Computed values

## trigonal AgGeBi [P3m1, No. 156]
HSE03+SOC results
volume: 24.3 Å³ per atom

## monoclinic NiPSe₃ (nickel phosphorus triselenide) [C2/m, No. 12], +3.6% biaxial strain in the (001) plane, other dimensions held
r2SCAN+rVV10 results
remark: not the ground state
wavenumber of the lowest-lying optical phonon at the Brillouin zone centre (negative if imaginary): 74.63 1/cm

## monoclinic Mg₂Cd₂Se₃Te [Pm, No. 6]
SG4 results
transverse sound velocity vt of the polycrystalline aggregate: 1.682 km s⁻¹
Debye temperature (elastic): 184.6 K

## tetragonal SrMgZrPt₂ [I4̄m2, No. 119]
optB86b-vdW results
volume: 22.5 Å³ per atom

## ZrNbSi2O7 [C2]
CHGNet 0.3.0 (machine-learned potential) results
bulk modulus B0: 116 GPa

## α-bismuth oxide, at 15 GPa
r2SCAN meta-GGA results
ε(0): 30.4
experiment: Bi2O3 (P21/c) at ambient pressure: static permittivity = 18.2 (298 K, at 2 MHz)

## AgGa5Te8 [P-42m]
DFT (PBEsol) results
bulk modulus B0: 33 GPa

## monoclinic PNO [Cc, No. 9]
rev-vdW-DF2 results
calculated bandgap energy: 5.13 eV

## Sr2Ag2AsPO8 [Amm2]
HSE06+BSE results
electron–hole binding energy of the lowest direct excitonic state: 0.878 eV
refractive index at 589 nm including excitonic effects: 1.866

## monoclinic Nb₆Al₂InC₃ [Cm, No. 8]
r2SCAN meta-GGA results
density of electronic states g(E) within roughly 0.4 eV on either side of the Fermi level: 0.352 states/eV per atom
maximum zone-centre vibrational frequency of the computational cell: 640.8 1/cm
E_mix (ref. Nb₂InC and Nb₂AlC, both R3m): 10.71 meV/atom

## beta-magnesium silver antimonide, +2.25% biaxial strain in the (100) plane
CHGNet 0.3.0 (machine-learned potential) results
volume: 23.2 Å³ per atom
experiment: unstrained MgAgSb (I-4c2): volume = 22.27 Å³/atom (diffraction)

## Ti4Ni4In2BiSb [I-4]
HSE06 hybrid DFT results
maximum zone-centre vibrational frequency of the computational cell: 265.5 1/cm
E_mix (ref. Ti₂Ni₂InSb and Ti₂Ni₂InBi, both I4̄2d): 0.806 meV/atom

## alpha-PbO2-type germanium dioxide [Pbcn, No. 60], -1.5% biaxial strain in the (001) plane
r2SCAN meta-GGA results
length of lattice vector a: 4.246 Å
lattice constant b: 5.246 Å
length of lattice vector c: 4.821 Å
ρ: 6.472 g cm⁻³
mean nearest-neighbor separation: 1.851 Å
minimum first-shell coordination distance d_min of O: 1.851 Å
experiment: unstrained GeO2 (phase not stated): density = 4.228 g/cm³ (298 K)

## trigonal CaInGeH [P3m1, No. 156]
SevenNet-0 (machine-learned potential) results
remark: without LO-TO splitting
highest-frequency Γ mode without LO–TO splitting: 864 1/cm

## Al5Sb2As3 [Cm]
r2SCAN meta-GGA results
remark: doubtful
hole effective mass mh* harmonically averaged over directions: 0.255 m0

## monoclinic Ca₂HfZrSb₄ [P2/m, No. 10]
HSEsol results
volume: 27.2 Å³ per atom